Calculations on Pt5Ag (P4/mmm) with DFT-LDA yield a mean atomic volume of 14.9 Å3/atom.

With vdW-DF3-opt1, we obtain for cubic CuTa (#221) a mean atomic volume of 14.7 Å3/atom.

With PET-MAD-S 1.6+D3(BJ) (machine-learned potential), we obtain for Cd2Mg3S3Se2 (Imm2) a mean atomic volume of 24.6 Å3/atom.

With DFT (r2SCAN), we obtain for MgZn4S4Se (Imm2) a mean atomic volume of 20.7 Å3/atom.

Calculations on orthorhombic CoHf4 (#72) with DFT (PBEsol) yield a mean atomic volume of 19.2 Å3/atom.

With DFT (r2SCAN), we obtain for orthorhombic SnCu2Te3 (#36) a mean atomic volume of 28.7 Å3/atom.

Calculations on monoclinic HgPbTe2 (#5) with MACE-MPA-0 (machine-learned potential) yield a mean atomic volume of 32.9 Å3/atom.

With DFT (r2SCAN), we obtain for Ti2Pt6B (Fm-3m) a mean atomic volume of 14.7 Å3/atom.

Calculations on tetragonal SnRuLa (#129) with PET-MAD-S 1.6 (machine-learned potential) yield a mean atomic volume of 25.1 Å3/atom.

Calculations on monoclinic HgLi2SiS3Se (#8) with DFT (r2SCAN) yield a mean atomic volume of 21.4 Å3/atom.

Calculations on orthorhombic YCa3 (#65) with DFT (r2SCAN) yield a mean atomic volume of 39.8 Å3/atom.

Calculations on USiS (P4/nmm) (+0.8% biaxial strain in the (001) plane) with DFT (r2SCAN) (remark: doubtful) yield a mean atomic volume of 20.4 Å3/atom. Experiment gives unstrained USiS (P4/nmm) a volume of 19.59 Å³/atom (diffraction).

Calculations on rhombohedral Na2CsSb (#160) with hybrid DFT (HSE06) yield a mean atomic volume of 43.1 Å3/atom.

Calculations on D022 VPt3 (I4/mmm) (-0.75% biaxial strain in the (100) plane) with DFT (PBEsol) yield a mean atomic volume of 14.3 Å3/atom. In experiments on unstrained VPt3 (I4/mmm), the volume is 14.36 Å³/atom (diffraction).

With DFT (r2SCAN), we obtain for monoclinic CdPb3SeTe3 (#8) (+3% biaxial strain parallel to (001)) a mean atomic volume of 32.8 Å3/atom.

Calculations on monoclinic HgMg2Se3 (#12) with DFT (r2SCAN) yield a mean atomic volume of 21.8 Å3/atom.

With DFT-LDA, we obtain for cubic AlFe2V (#225) (+1% biaxial strain parallel to (001)) a mean atomic volume of 11.0 Å3/atom.

With OFR2, we obtain for Sc4PAsBi2 (P2/m) (-2% biaxial strain in the (010) plane) a mean atomic volume of 22.0 Å3/atom.

With r2SCAN+SOC, we obtain for orthorhombic In3Te (#44) a mean atomic volume of 29.7 Å3/atom.

With SG4, we obtain for orthorhombic Al4Pt2Ta2Nb (#21) (P = 4 GPa) a mean atomic volume of 15.7 Å3/atom.

Calculations on tetragonal Au2La3 (#127) with DFT (PBEsol) yield a mean atomic volume of 27.9 Å3/atom.

Calculations on monoclinic AlLaPAs (#8) with DFT (r2SCAN) yield a mean atomic volume of 26.2 Å3/atom.

Calculations on orthorhombic Zn3STe2 (#21) (-0.75% biaxial strain parallel to (001)) with hybrid DFT (HSE06) yield a mean atomic volume of 23.1 Å3/atom.

With DFT (PBEsol), we obtain for hexagonal Sn2Ti3Zr3Ge (#189) a mean atomic volume of 19.4 Å3/atom.

With DFT (r2SCAN), we obtain for Sc2O3 (Pbca) (+2.4% biaxial strain in the (100) plane) a mean atomic volume of 11.8 Å3/atom. As measured, unstrained Sc2O3 (Ia-3) has a volume of 11.80 Å³/atom (diffraction).

With PET-OMat-S (machine-learned potential), we obtain for hexagonal AlTi4GeC2 (#187) a mean atomic volume of 13.7 Å3/atom.

With r2SCAN+D3(BJ), we obtain for hexagonal HfTe2 (#186) (+0.8% biaxial strain parallel to (0001)) a mean atomic volume of 31.6 Å3/atom.

Calculations on LiTaO3 (Cmcm) with SevenNet-l3i5 (machine-learned potential) yield a mean atomic volume of 14.7 Å3/atom. As measured, LiTaO3 (R3c) has a volume of 10.56 Å³/atom (diffraction).

Calculations on PdNiSn (P4/nmm) with vdW-DF2 yield a mean atomic volume of 18.1 Å3/atom.

Calculations on MnO2 (Pnnm) (+1% biaxial strain in the (001) plane) with PET-OMat-S (machine-learned potential) yield a mean atomic volume of 9.9 Å3/atom. In the lab, unstrained MnO2 (P42/mnm) shows a volume of 9.24 Å³/atom (diffraction).

Calculations on Ca3SnF2 (Cmcm) (at 1 GPa) with PET-OMat-S (machine-learned potential) yield a mean atomic volume of 22.8 Å3/atom.

With DFT (PBEsol), we obtain for cubic TiS2 (-2% biaxial strain parallel to (110)) a mean atomic volume of 18.0 Å3/atom. When unstrained TiS2 (C2/m) is measured, the volume is 39.12 Å³/atom (diffraction).